Calculated properties

HSE06 hybrid DFT run on BiSbTe₃ (R3m) finished: theoretical smallest direct gap = 0.332 eV
r2SCAN+rVV10 run on CuIr (Cmmm), fixed CoCu cell finished: density of states within about 0.2 eV of the Fermi level = 0.812 states/eV per atom, mean Fermi velocity = 4.508 10⁵ m/s
PBEsol+D3(BJ) run on ordered InSe₀.₇₅S₀.₂₅ (P3m1) finished: hole mass (harmonic mean over directions) = 0.114 m_e
DFT (PBEsol) run on NiSnPF (P4/mmm) finished: density of states within about 0.2 eV of the Fermi level = 1.069 states/eV per atom, mean Fermi velocity = 2.244 10⁵ m/s, spin polarisation near the Fermi level = -81.73 %, shear modulus (Hill average) = 27.79 GPa, Young's modulus (Hill average) = 75.01 GPa, elastic constant C11 = 92.76 GPa
MACE-MPA-0 (machine-learned potential) run on ScGa2AlO6 (Cm) finished: volume = 11.1 Å³/atom
DFT-LDA run on CaMg2Sb2 (P-3m1), +1.5% biaxial strain in the (0001) plane, other dimensions held finished: energy relative to the unstrained cell = 4.561 meV/atom, mean in-plane stress, positive in tension = 1.731 GPa
DFT (PBE) run on chalcopyrite AlAgTe₂, under biaxial strain of +0.8% in the (001) plane finished: volume = 31.6 Å³/atom [measured: unstrained AlAgTe2 (I-42d): volume 29.31 Å³/atom (diffraction)]
r2SCAN meta-GGA run on Ga₂AgCuSe₄ (I4̄) finished: volume = 23.3 Å³/atom
r2SCAN meta-GGA run on ZnSnS₂ (P4/mmm) (remark: doubtful) finished: mean Fermi velocity = 8.289 10⁵ m/s
PBE+U run on W₂VNaO₈ (P2/c) finished: magnetic moment = 0.00 μB/atom
DFT (PBEsol) run on BiSbSeTe₂, 2D sheet finished: hole mass (harmonic mean over directions) = 0.313 m_e
PET-MAD-S 1.6 (machine-learned potential) run on GaInAsSb (Pm), (010) in-plane biaxial strain of -4.5%, no out-of-plane cell relaxation finished: energy relative to the unstrained cell = 49.76 meV/atom, mean in-plane stress, positive in tension = -6.827 GPa
r2SCAN meta-GGA run on thortveitite-type V₂Zn₂O₇, -1.2% axial strain in the [100] direction (remark: doubtful) finished: hole mass (harmonic mean over directions) = 2.561 m_e
DFT (PBE) run on AlLiK₈P₄ (C2/m), under biaxial strain of +1% in the (010) plane finished: lattice constant a = 18.44 Å, lattice constant b = 5.664 Å, lattice constant c = 10.02 Å, density = 1.516 g/cm³, mean distance to the nearest neighbour = 2.852 Å, shortest distance from P to its first shell of neighbours = 2.203 Å
DFT (PBEsol) run on Fe2Au3Ni3 (Pmmm), on the lattice of Fe2Pt3Ni3 finished: mean distance to the nearest neighbour = 2.562 Å, mean distance from the Au site to its 12 nearest neighbours = 2.626 Å
GW (G0W0@LDA) run on rutile HfO2 (P42/mnm) finished: theoretical smallest direct gap = 5.899 eV [measured: HfO2 (phase not stated): smallest direct gap 5.9 eV]
r2SCANh run on Cd₂Zn₂SeTe₃ (R3m), under biaxial strain of -3.6% in the (0001) plane finished: theoretical smallest direct gap = 1.266 eV
DFT (PBEsol) run on Al₂Ga₃InN₆ (P4̄m2) finished: theoretical band gap = 1.37 eV
DFT (PBEsol) run on Ga4SnO8 (C2/m) finished: mean distance from the Sn site to its 6 nearest neighbours = 2.064 Å
DFT (PBEsol) run on face-centered cubic Cd (remark: doubtful) finished: mean Fermi velocity = 13.53 10⁵ m/s
DFT (PBE) run on Ni₈FeMn₇ (Fmmm), +1% uniaxial deformation along [100], cell otherwise fixed finished: theoretical band gap = 0.00 eV
DFT-LDA run on monoclinic WO₃ (P2₁/c), +2% uniaxial deformation along [010], cell otherwise fixed finished: theoretical band gap = 1.24 eV [measured: unstrained WO3 (P21/c): band gap 2.7 eV]
DFT-LDA run on ZrCu (Pm3̄m), under biaxial strain of -1.5% in the (111) plane (remark: doubtful) finished: strain normal to the (111) plane = 1.557 %
PET-MAD-S 1.6 (machine-learned potential) run on B1 HfN finished: formation energy = -1.91 eV/atom [measured: formation enthalpy -88.2 kcal/mol (B1, 298 K)]